Simulation summary

| Crystal | Space group | Method | Cell volume per atom [Å3/atom] | measured |
|---|---|---|---|---|
| SrAgAs | No. 194 | DFT (r2SCAN) | 25 | volume = 24.55 Å³/atom (diffraction) |
| HfTiZn2 | Fm-3m | DFT (r2SCAN) | 16 | - |